How well do first-principles methods describe SrCaB5O9Cl·H2O (P1)?

Volume
- calculated, r²SCAN: 10.42 Å³/atom
- calculated, HSE06: 10.51 Å³/atom
- experiment: 10.34 Å³/atom (diffraction)